Simulation summary

At the MACE-MPA-0 (machine-learned potential) level, Hf₂W₂N₃ [Imm2, #44] (remark: without LO-TO splitting) shows an ω_max(Γ) of 501 cm⁻¹.
According to MN12-SX, Pb₆S₂SeTe₃ [C2/m, #12] ((001) plane strained biaxially by +0.75%) has a photon energy at which the absorption coefficient reaches 10 μm⁻¹ of 2.019 eV, a 589 nm reflectivity of 49.35 %, a 589 nm refractive index of 5.635, an Im(ñ) at 589 nm of 0.693, a 193 nm refractive index of 0.814 and an Im(ñ) at 193 nm of 1.637.
At the HSE06 hybrid DFT level, In₃Ga₄P₄As₃ [R3m, #160] ((0001) plane strained biaxially by -3%) shows a strain energy Es of 17.55 meV atom⁻¹ and a mean in-plane stress (negative in compression) of -4.516 GPa.
According to SOGGA, MnTiF6 [Fm-3m] has an isotropic shear modulus μ (Hill approximation) of 30.13 GPa, an isotropic Young's modulus in the Voigt–Reuss–Hill (VRH) scheme of 80.54 GPa, an elastic stiffness constant C11 of 184.2 GPa, an elastic stiffness constant C12 of 31.16 GPa, an elastic stiffness constant C44 of 14.24 GPa and a largest on-site spin moment of 4.521 μB.
According to DFT (PBEsol), chalcopyrite silver aluminum selenide (-1.6% uniaxial strain parallel to [110]) has a median optical excitation energy of 4.917 eV, a strain energy Es of 1.085 meV atom⁻¹ and a σ_uniaxial (tensile > 0) of -0.887 GPa.
Measurements on unstrained As2Te3 (amorphous) find an optical gap of 0.87 eV. According to DFT (PBEsol), arsenic telluride (As₂Te₃) [R3̄c, #167] (fixed Sb₂Te₃ cell) has a calculated band gap Eg of 0.0 eV.
At the HSE12s level, Sr2BiSbO2Te3 [Cm] shows a calculated minimum direct energy gap of 1.284 eV.
At the DFT (PBEsol) level, WGa₁₂ [Im3̄, #204] shows a ρ of 7.885 g/cc, a mean nearest-neighbour distance of 2.744 angstrom, a lattice parameter a of 7.547 angstrom and a ⟨d⟩ from the Ga site to its 11 NNs of 2.820 angstrom.
At the DFT (PBEsol) level, PdNiAu₆ [I4/mmm, #139] shows a lattice parameter a of 4.031 angstrom, a lattice parameter c of 15.62 angstrom, a ρ of 17.62 g/cc and a mean nearest-neighbour distance of 2.754 angstrom.
According to DFT (PBEsol), Ba₂ZnMoO₆ [Fm3̄m, #225] has a νH of 0.306, a polycrystalline P-wave velocity of 5.795 km s⁻¹, an isotropic aggregate VS of 3.064 km s⁻¹ and a Debye characteristic temperature from elastic data of 432.4 K.
At the DFT (PBEsol) level, Hf₃Zr₃CoBi₂ [P6̄2m, #189] shows a volume of 21 Å^3/atom.
According to DFT (PBEsol), DyCu2Ga2 [I4/mmm] (remark: doubtful: the run may have ended in a false, metastable or unconverged electronic or spin state) has a density of electronic states g(E) within roughly 0.2 eV on either side of the Fermi level of 2.048 states/eV per atom and a spin polarization near EF of -75.91 %.
At the HSE06 hybrid DFT level, B2 RuGa [Pm3̄m, #221] ((001) plane strained biaxially by +0.75%) shows a calculated band gap Eg of 0.0 eV.
According to DFT (PBEsol), Ti₆N₆TeS₂ [P3̄1m, #162] has an elastic stiffness constant C33 of 245.3 GPa, an elastic stiffness constant C44 of 76.11 GPa, a νH of 0.316, a polycrystalline P-wave velocity of 7.168 km s⁻¹, an isotropic aggregate VS of 3.721 km s⁻¹ and a Debye characteristic temperature from elastic data of 533.2 K.
At the HSE06+D3 level, C₄H₆N₂O₄ [P1̄, #2] (P = 1 GPa) shows a calculated minimum direct energy gap of 4.819 eV.
As measured, unstrained Na2CO3 (C2/m) has a refractive index of 1.53. According to G0W0+BSE, alpha-sodium carbonate ((0001) plane strained biaxially by -0.5%) has an exciton binding energy (lowest direct state) of 1.899 eV and a refractive index at 589 nm including excitonic effects of 1.562.
At the BEEF-vdW level, Pd₅TlSb [P4/mmm, #123] shows a volume of 19 Å^3/atom.
At the DFT (PBEsol) level, Ti3VAu2 [Cm] (remark: doubtful: the result may have an error that comes from the set-up or the analysis) shows a mean distance between the Ti site and its first-shell neighbors of 2.875 angstrom.
At the MACE-MPA-0 (machine-learned potential) level, VNi [P4/mmm, #123] (+1% uniaxial strain parallel to [001]) shows a strain energy Es of 0.964 meV atom⁻¹ and a σ_uniaxial (tensile > 0) of 2.571 GPa.
According to DFT (PBEsol), TiNb₆In [Amm2, #38] (P = 6 GPa) has a volume of 17 Å^3/atom.
According to PBEsol+U+SOC, RbFeO₆I [P312, #149] has a magnetization M of 0.4 μ_B/atom.
In experiments on RbAgC2 (P4/mmm), the highest zone-centre phonon is 1961 cm⁻¹ (powder, Raman). At the r2SCAN meta-GGA level, RbAgC₂ [P4₂/mmc, #131] (remark: without LO-TO splitting) shows an ω_max(Γ) of 2027 cm⁻¹.
According to DFT (PBEsol), CsMgBiCl₆ [P312, #149] (P = 3 GPa) has a median optical excitation energy of 8.120 eV.
According to r2SCAN meta-GGA, gallium antimonate (GaSbO₄) [C2/m, #12] has a calculated band gap Eg of 2.1 eV.
According to DFT (PBEsol), Cs₃KPd₂H₄ [Amm2, #38] (remark: doubtful) has a static k value of 12.
At the rev-vdW-DF2 level, Zr₄S₂Se₅Te [P3m1, #156] shows a density of electronic states g(E) within roughly 0.4 eV on either side of the Fermi level of 0.215 states/eV per atom.
According to r2SCAN meta-GGA, Y₄AlAs₅ [I4/m, #87] has a volume of 24 Å^3/atom.
Experiment gives unstrained C10H12N2O8S2 (P-1) a volume of 10.53 Å³/atom (diffraction). According to r2SCAN+D3(BJ), C₁₀H₁₂N₂O₈S₂ [P1̄, #2] ((001) plane strained biaxially by -2%) has a volume of 10 Å^3/atom.
According to HSE06+D3(BJ), Ge₃S₄Te₂ [C2/m, #12] has a calculated band gap Eg of 0.0 eV.
At the SevenNet-0 (machine-learned potential) level, PuGaSn [P6/mmm, #191] shows a volume of 23 Å^3/atom.
At the r2SCAN meta-GGA level, AuSbTe [C2/m] shows a lattice parameter a of 12.21 angstrom, a cell parameter along the b axis of 4.195 angstrom, a lattice parameter c of 7.009 angstrom, a ρ of 8.552 g/cc, a mean nearest-neighbour distance of 2.687 angstrom and a conventional unit cell angle β of 105.0 degrees.
At the HSE06 hybrid DFT level, InPbSb [P6₃mc, #186] ((0001) plane strained biaxially by -3%) shows a calculated band gap Eg of 0.0 eV.